Calculated properties

Task: estimate the MACE-MPA-0 (machine-learned potential) result for GeSiO4 [C2221].
Answer: cell volume per atom 15.7 A^3/atom

Q: What does PET-OMAD-S (machine-learned potential) give for InGaNSb [Pmm2, #25]?
A: The cell volume per atom is 20.9 A^3/atom.

Task: estimate the DFT-PBE result for Co4GeSi3 [P2_1, #4] (pressure: 7.5 GPa).
Answer: cell volume per atom 10.9 A^3/atom

Q: What does DFT-PBE give for tetragonal calcium titanium trioxide perovskite (under biaxial strain of -1% in the (001) plane)?
A: The cell volume per atom is 11.3 A^3/atom.
In experiments on unstrained CaTiO3 (I4/mcm), the volume is 11.76 Å³/atom (298 K, diffraction).

Task: estimate the DFT (LDA) result for Al4GeO8 [C2/m, #12].
Answer: cell volume per atom 9.6 A^3/atom

Q: What does DFT-PBE give for ZrSiO4 (zirconium(IV) silicate) [P2_1, #4]?
A: The cell volume per atom is 17.6 A^3/atom.
When ZrSiO4 (I41/amd) is measured, the volume is 10.86 Å³/atom (diffraction).

Q: What does DFT-PBE give for CuIrAl [Pmmm, #47]?
A: The cell volume per atom is 16.6 A^3/atom.

Q: What does DFT-PBEsol give for WRuIrCo [Pmmm, #47] ([100] axis strained uniaxially by -0.75%)?
A: The cell volume per atom is 13.2 A^3/atom.

Task: estimate the Vashishta (force field) result for moissanite-6H (carborundum).
Answer: cell volume per atom 10.3 A^3/atom
In the lab, SiC (P63mc) shows a volume of 10.36 Å³/atom (6-layer polytype, diffraction).

Task: estimate the DFT-r2SCAN result for Pt (platinum).
Answer: cell volume per atom 15.3 A^3/atom
Measurements on it find a volume of 15.09 Å³/atom (diffraction).

Q: What does PBE+D3(BJ) give for SnBi2S6 [R3, #146] (under biaxial strain of +2% in the (0001) plane)?
A: The cell volume per atom is 26.0 A^3/atom.

Task: estimate the SevenNet-l3i5 (machine-learned potential) result for V3Mn3Sn2 [Amm2, #38] (under biaxial strain of -1.6% in the (001) plane).
Answer: cell volume per atom 14.3 A^3/atom

Task: estimate the SevenNet-0 (machine-learned potential) result for t-zirconium(IV) oxide.
Answer: cell volume per atom 11.8 A^3/atom
When it is measured, the volume is 11.13 Å³/atom (diffraction).

Task: estimate the DFT-PBEsol result for TiTa4NbC6 [P3m1, #156] ([0001] axis strained uniaxially by +2.4%).
Answer: cell volume per atom 10.9 A^3/atom

Q: What does PET-OMat-S (machine-learned potential) give for WMo7N8 [P-6m2, #187] (under biaxial strain of +0.8% in the (0001) plane)?
A: The cell volume per atom is 10.2 A^3/atom.

Task: estimate the PET-MAD-S 1.6 (machine-learned potential) result for alpha-Ga2O3 [R-3c].
Answer: cell volume per atom 9.7 A^3/atom
In the lab, Ga2O3 (C2/m) shows a volume of 10.44 Å³/atom (273 K, diffraction).

Q: What does MEAM (force field) give for wurtzite AlN [P63mc] (-0.5% biaxial strain in the (0001) plane)?
A: The cell volume per atom is 10.4 A^3/atom.
When unstrained AlN (P63mc) is measured, the volume is 10.43 Å³/atom (diffraction).

Q: What does DFT-PBE give for NaAu2 [Fd-3m] (remark: doubtful)?
A: The cell volume per atom is 20.8 A^3/atom.
When it is measured, the volume is 20.16 Å³/atom (diffraction).

Task: estimate the DFT-PBEsol result for WMoO5 [I4mm, #107].
Answer: cell volume per atom 17.6 A^3/atom

Task: estimate the DFT-PBEsol result for Al2PAs [P3m1, #156].
Answer: cell volume per atom 21.6 A^3/atom

Q: What does DFT-PBEsol give for Ni6AuCu2Sn3 [Immm, #71]?
A: The cell volume per atom is 13.3 A^3/atom.

Task: estimate the DFT-PBE result for CrSb2 (chromium diantimonide) [Fdd2, #43].
Answer: cell volume per atom 23.0 A^3/atom
Measurements on CrSb2 (Pnnm) find a volume of 22.59 Å³/atom (diffraction).

Q: What does SCAN give for TlGaBi2 [P4/mmm, #123]?
A: The cell volume per atom is 28.8 A^3/atom.

Task: estimate the DFT-PBE result for HgZnSe2 [R3m, #160].
Answer: cell volume per atom 27.0 A^3/atom

Q: What does SevenNet-0 (machine-learned potential) give for LiMgAlF6 [P-31c]?
A: The cell volume per atom is 10.3 A^3/atom.

Task: estimate the GFN1-xTB (tight binding) result for Ti8N5 [P-4m2, #115] (under biaxial strain of +1.5% in the (100) plane).
Answer: cell volume per atom 11.4 A^3/atom

Task: estimate the PBE+D3(BJ) result for In4S3Te3 [R3m, #160].
Answer: cell volume per atom 25.9 A^3/atom

Task: estimate the EAM (force field) result for CoNiCu2 [P3m1] (-0.8% biaxial strain in the (0001) plane).
Answer: cell volume per atom 11.4 A^3/atom

Task: estimate the DFT-PBE result for GeC4Si3 [P3m1, #156] (pressure: 10 GPa).
Answer: cell volume per atom 10.7 A^3/atom

Q: What does PET-OMat-S (machine-learned potential) give for Ce2Cl3Br3 [Pm] (-1.2% uniaxial strain along [010])?
A: The cell volume per atom is 29.3 A^3/atom.

Task: estimate the DFT (LDA) result for Sn2Ge5Si [P3m1] (+2.25% uniaxial strain along [0001]).
Answer: cell volume per atom 25.0 A^3/atom

Q: What does DFT-PBE give for Ta2W4CN5 [P3m1, #156]?
A: The cell volume per atom is 10.5 A^3/atom.